DFT results

We ran rev-vdW-DF2 on LiSn2As2 (R-3m) and found that its longitudinal velocity of sound is 3.39 km s⁻¹, its transverse speed of sound is 1.88 km s⁻¹ and its θ_Debye is 212 K.

We ran revPBE on LuNi2B2C (I4/mmm) and found that its longitudinal velocity of sound is 5.77 km s⁻¹, its transverse speed of sound is 2.95 km s⁻¹ and its θ_Debye is 440 K. As measured, it has a Debye temperature of 360 K (calorimetric, specific heat).